Computed values

| Formula | Symmetry | Case | Functional | Remark | Result | measured |
|---|---|---|---|---|---|---|
| Bi₃Sc₄Se | R3̄m | - | r2SCAN, for the best-conducting or the mean polarisation | above a zero of ε1 at 0.76 eV that is too damped to count | ħω_p of the lowest plasmon (most conductive polarisation or polarisation average) 15.81 eV | - |
| In2SnSe | I-42d | - | r2SCAN+rVV10 | - | bulk modulus K 43 GPa | - |
| NaCu2PSe4 | I-42m | (001) surface | r2SCAN | - | γ_surf 0.30 J/m2 | - |
| In8Sb7As | F-43m | temperature: 300, grain: 20 | Boltzmann equation in PET-MAD, on a structure that the potential relaxed and DFT didn't | - | Γ_4ph/Γ_total of heat-carrying modes (300 K, BTE, ML potential) 15.0 %; Λ50 at 300 K (phonon BTE, MLIP) 283.4 nm; lattice thermal conductivity κa at 300 K (Boltzmann transport, ML potential) 12.22 W/(m·K); κ_lat along the b axis at 300 K from the phonon Boltzmann equation with a machine-learned potential 12.22 W/(m·K); phonon thermal conductivity along the c axis at 300 K from the BTE with an ML potential 12.22 W/(m·K) | - |
| GaInAu₂O₄ | P3̄m1 | temperature: 600, carriers: holes, doping: 19 | r2SCAN | - | POP share of the total hole scattering rate at 600 K (pure crystal) 85 %; inverse hole lifetime due to polar phonons in the impurity-free crystal at 600 K 147.3 per ps; deformation potential constant for holes 4.3 eV; ε∞ (AMSET input) 6.5; ε_static as supplied to AMSET 10.9 | - |
| Be2SnSiAs4 | I-4 | - | r2SCAN | - | V/N 20.6 Å3/atom | - |
| AlAu | Pnma | - | r2SCAN, from the Fermi surface | - | average Drude plasma frequency 6.62 eV | - |
| HgAg₄Ge₂S₇ | Cc | - | r2SCANh | - | heat of formation -0.33 eV per atom | - |
| CoYGe₂ | Cmcm | - | r2SCAN | - | V/N 17.5 Å3/atom | - |
| Al₂NbTi₃ | P3̄m1 | (101̄3) face | r2SCAN+rVV10 | - | γ_surf 2.39 J/m2 | - |
| MoCsO₂F₃ | Imma | - | HSE06 | - | V/N 19.2 Å3/atom | volume = 17.89 Å³/atom (diffraction) |
| Zn₄RbP₃ | P4/mmm | (001) face | r2SCAN+rVV10 | - | valence band maximum below the vacuum level 1.65 eV | - |
| rock-salt barium polonide | - | - | PBEsol, with the gap widened to HSE06's | - | ε∞ (scissor-corrected to the HSE06 gap) 6.1; static relative permittivity εr with the bandgap opened to match HSE06 13.1 | - |
| CaMg4Ir | Pmma | - | r2SCAN | - | bulk modulus K 45 GPa | - |
| In₂HgTe₂ | P2₁/m | (013) face | r2SCAN+rVV10 | perhaps lowered by a distortion | γ_surf 0.36 J/m2 | - |
| wolframite-type MgWO4 | P2/c | - | DD-RSH-CAM with spin-orbit coupling | - | computed electronic band gap 6.16 eV | band gap = 4.06 eV (wolframite, direct, optical absorption) |
| sinhalite (AlMgBO₄) | - | - | r2SCAN+rVV10 | - | D_calc 3.48 g cm⁻³; formation energy with respect to competing phases -16 meV per atom; cohesive energy (E_coh) 6.40 eV per atom | density = 3.5 g/cm³ (sinhalite) |
| BiRhO3 | Pnma | - | AMSET without the carriers' screening of phonons (r2SCAN's bands fitted to HSE06's, with spin-orbit coupling) | - | μp at 600 K from AMSET 2 cm²/Vs; maximum p-type power factor at 600 K from AMSET 7.8 μW/(cm K²); Seebeck coefficient calculated with AMSET at 600 K and a hole concentration of 10¹⁹ cm⁻³ 544 uV/K; p-type zT_max at 600 K for an assumed κ_lat 0.39; AMSET-calculated p-type mobility at 600 K along the axis with the second-highest mobility 2 cm²/Vs; inverse hole lifetime due to polar phonons in the impurity-free crystal at 600 K 420.5 per ps | - |
| InBi₂Te₄ | R3̄m | - | r2SCAN+rVV10 | - | shear modulus of elasticity 14 GPa; elastic modulus 37 GPa | - |
| Zn₄CdSe₄S | Imm2 | - | r2SCAN | - | heat of formation -0.85 eV per atom | - |
| Th₅CSb₃ | P6₃/mcm | (213̄0) face | r2SCAN | - | γ_surf 1.06 J/m2 | - |
| digallium tritelluride | Cc | - | HSEsol | - | ε_inf 9.36; lowest zone-centre optical mode frequency 40 cm-1; highest zone-centre phonon wavenumber with the longitudinal-optical (LO) correction 249 cm-1 | - |
| HfZn₂O₄ | C2/m | - | r2SCAN0 | - | ε_inf 3.46; lowest zone-centre optical mode frequency 82 cm-1; highest zone-centre phonon wavenumber with the longitudinal-optical (LO) correction 762 cm-1 | - |
| Al₂Ba₃Ge₃ | P6̄2m | spin-orbit: if heavy | r2SCAN | - | logarithmically averaged phonon energy ħω_log 11.7 meV; clean-limit λL (r2SCAN, SOC-corrected where applicable) 128 nm; clean-limit coherence length (r2SCAN, with any SOC correction) 2658 nm; r2SCAN λ⟨ω²⟩ with spin-orbit correction where applied 113 meV² | - |